{"formula": "monoclinic Bi2Sb2S3Se3", "sg": "No. 6", "xc": "PBE+D3(BJ)", "cell parameter a [angstrom]": 11.20, "b-axis lattice constant [angstrom]": 3.969, "lattice parameter c [angstrom]": 11.52, "β (conventional cell) [deg]": 91.04}
{"formula": "tetragonal TiTaRuCo", "sg": "No. 99", "case": "Ni_Co, 12.5% Ni doping", "xc": "DFT-PBEsol", "cell parameter a [angstrom]": 3.033, "lattice parameter c [angstrom]": 6.113, "doped-site bond distance d_avg, averaged over the 14 nearest neighbours [angstrom]": 2.827, "relative change in volume per atom [%]": -0.201}
{"formula": "trigonal K2RhF6", "sg": "No. 164", "xc": "DFT-PBEsol", "cell parameter a [angstrom]": 5.713, "lattice parameter c [angstrom]": 4.648, "ρ_calc [g/cm³]": 3.730, "avg. NN distance r_NN [angstrom]": 2.121, "closest atom–atom distance [angstrom]": 1.917, "lab value": "a = 5.74, c = 4.65 Å"}
{"formula": "tetragonal MnZnS2", "sg": "No. 123", "case": "Fe_Mn, substitution level 1/8", "xc": "DFT (LDA)", "cell parameter a [angstrom]": 3.454, "lattice parameter c [angstrom]": 4.960, "doped-site bond distance d_avg, averaged over the 6 nearest neighbours [angstrom]": 2.410, "relative change in volume per atom [%]": -0.520}
{"formula": "Co", "case": "(10-10)-oriented film, roughly 11 angstroms thick", "xc": "DFT-PBE", "cell parameter a [angstrom]": 2.493, "b-axis lattice constant [angstrom]": 4.023, "avg. NN distance r_NN [angstrom]": 2.445, "height difference Δz between the highest and lowest atoms [angstrom]": 9.179}
{"formula": "trigonal ordered Sn0.125Si0.375Ge0.5", "sg": "No. 156", "case": "Bi_Ge (site 3 of 4), substitution level 1/16", "xc": "DFT-PBEsol", "cell parameter a [angstrom]": 4.055, "lattice parameter c [angstrom]": 13.29, "doped-site bond distance d_avg, averaged over the 4 nearest neighbours [angstrom]": 2.690, "relative change in volume per atom [%]": 2.316}
{"formula": "trigonal ordered CdSe0.5Te0.5", "sg": "No. 156", "xc": "DFT-PBE", "cell parameter a [angstrom]": 4.530, "lattice parameter c [angstrom]": 7.413, "ρ_calc [g/cm³]": 5.436, "avg. NN distance r_NN [angstrom]": 2.731, "closest atom–atom distance [angstrom]": 2.684}
{"formula": "cubic ordered Ta3Sn0.5Ge0.5", "sg": "No. 200", "case": "Si_Ge, substitution level 1/4", "xc": "DFT-PBEsol", "cell parameter a [angstrom]": 5.189, "doped-site bond distance d_avg, averaged over the 12 nearest neighbours [angstrom]": 2.862, "relative change in volume per atom [%]": -0.290}
{"formula": "hexagonal Sc2In", "sg": "No. 194", "xc": "DFT-PBE", "cell parameter a [angstrom]": 5.048, "lattice parameter c [angstrom]": 6.280, "ρ_calc [g/cm³]": 4.905, "avg. NN distance r_NN [angstrom]": 2.990, "closest atom–atom distance [angstrom]": 2.915, "lab value": "a = 5.05, c = 6.3 Å (powder)"}
{"formula": "willemite-II Si3N4", "case": "Hf_Si, substitution level 1/12", "xc": "DFT-PBEsol", "cell parameter a [angstrom]": 6.542, "doped-site bond distance d_avg, averaged over the 4 nearest neighbours [angstrom]": 2.013, "relative change in volume per atom [%]": 4.018}
{"formula": "B20 PtGa", "case": "Cd_Ga, substitution level 1/16", "xc": "DFT-PBE", "cell parameter a [angstrom]": 4.994, "doped-site bond distance d_avg, averaged over the 7 nearest neighbours [angstrom]": 2.796, "relative change in volume per atom [%]": 1.296}
{"formula": "rhombohedral PtTe", "sg": "No. 166", "xc": "DFT-PBE", "cell parameter a [angstrom]": 4.004, "lattice parameter c [angstrom]": 20.51, "ρ_calc [g/cm³]": 11.29, "avg. NN distance r_NN [angstrom]": 2.620, "closest atom–atom distance [angstrom]": 2.620, "lab value": "a = 3.961, c = 19.815 Å (ZrCl-type rhombohedral, 200 K, hexagonal setting, single crystal x-ray diffraction)"}
{"formula": "orthorhombic GeSe", "case": "Al_Ge, 12.5% Al doping", "xc": "rev-vdW-DF2", "cell parameter a [angstrom]": 10.51, "b-axis lattice constant [angstrom]": 3.807, "lattice parameter c [angstrom]": 4.666, "doped-site bond distance d_avg, averaged over the 3 nearest neighbours [angstrom]": 2.547, "relative change in volume per atom [%]": -1.079}
{"formula": "BAl3N4", "sg": "P-43m", "case": "Hg substituting for B, 1 in 4", "xc": "DFT (LDA)", "cell parameter a [angstrom]": 4.250, "doped-site bond distance d_avg, averaged over the 4 nearest neighbours [angstrom]": 2.210, "relative change in volume per atom [%]": 5.962}
{"formula": "tetragonal ordered In0.5Ga0.5Sb", "sg": "No. 115", "case": "Ge_In, 12.5% Ge doping", "xc": "DFT-r2SCAN", "cell parameter a [angstrom]": 4.520, "lattice parameter c [angstrom]": 12.52, "doped-site bond distance d_avg, averaged over the 4 nearest neighbours [angstrom]": 2.706, "relative change in volume per atom [%]": 0.002}
{"formula": "4H-ZnS", "sg": "No. 186", "case": "Cd_Zn (site 1 of 2), substitution level 1/16", "xc": "DFT-PBE", "cell parameter a [angstrom]": 3.867, "lattice parameter c [angstrom]": 12.66, "doped-site bond distance d_avg, averaged over the 4 nearest neighbours [angstrom]": 2.505, "relative change in volume per atom [%]": 1.641}